DFT results

crystal  symmetry  case  method  remark  result  measured
rhombohedral HfRu$_2$Al  R$\bar{3}$m  -  DFT (LDA)  -  calculated E$_g$ 0.00 eV  -
rhombohedral Hg$_2$SeTe  R3m  +1.5% (11$\bar{2}$0) biaxial strain  HISS  -  mean atomic volume 32.2 Å^3/atom  -
γ′-Co$_4$N  -  +3% (111) biaxial strain, out-of-plane dimension fixed  r2SCAN+SOC  -  density of states N(E) averaged over approximately E$_F$ ± 0.2 eV 0.912 states/eV per atom; maximum site-projected spin moment 2.107 μB; maximum absolute m$_{orb}$ over all atomic sites 0.086 μB  Co4N (Pm-3m): ordered moment = 1.48 μB (film, for Co, 300 K, XMCD)
NbMnGa  I4mm  -  DFT-r2SCAN  doubtful: it relaxed to a cell whose proportions differ from the given one's by over 8%  calculated E$_g$ 0.00 eV  -
tetragonal Li$_2$ZnBr$_4$  I$\bar{4}$  -  DFT-HSE06  -  crystallographic density D$_x$ 3.380 g/cm3; avg. NN distance r$_{NN}$ 2.466 Å; lattice parameter along the a axis 5.768 Å; unit cell dimension c 11.78 Å; avg. distance from Li to its 4 NNs 2.544 Å  -
tetragonal Sr$_5$Se$_4$Te  I4/m  -  DFT-PBEsol  without LO-TO splitting  highest phonon wavenumber at q = 0 (without LO–TO splitting) 170 cm^-1  -
Cd5S2Te3  Imm2  -  MS1  -  electron effective mass 0.09 m_0  -
rhombohedral ZnCN$_2$  R$\bar{3}$m  -0.8% (11$\bar{2}$0) biaxial strain  PET-MAD-S 1.6 (machine-learned potential)  -  mean atomic volume 10.5 Å^3/atom  unstrained ZnCN2 (I-42d): volume = 13.16 Å³/atom (293 K, diffraction)
tetragonal Sc$_2$GaAlN$_4$  P4/mmm  -  DFT-PBEsol  -  electron effective mass 0.30 m_0  -
calcium ferrite-type SrSc$_2$O$_4$  -  -  DFT-HSE06  -  softest optical mode frequency at q = 0 (negative if unstable) 89.21 cm^-1  -
CdMg2Se3  Immm  -  DFT-r2SCAN  -  crystallographic density D$_x$ 5.141 g/cm3; avg. NN distance r$_{NN}$ 2.747 Å; lattice parameter along the a axis 3.927 Å; lattice parameter b 5.550 Å; unit cell dimension c 11.79 Å; average distance from the Cd site to its 6 nearest neighbors 2.811 Å  -
orthorhombic NbMo$_2$Si$_6$  C222  +2% (001) biaxial strain  DFT-r2SCAN  without LO-TO splitting  highest phonon wavenumber at q = 0 (without LO–TO splitting) 421 cm^-1  -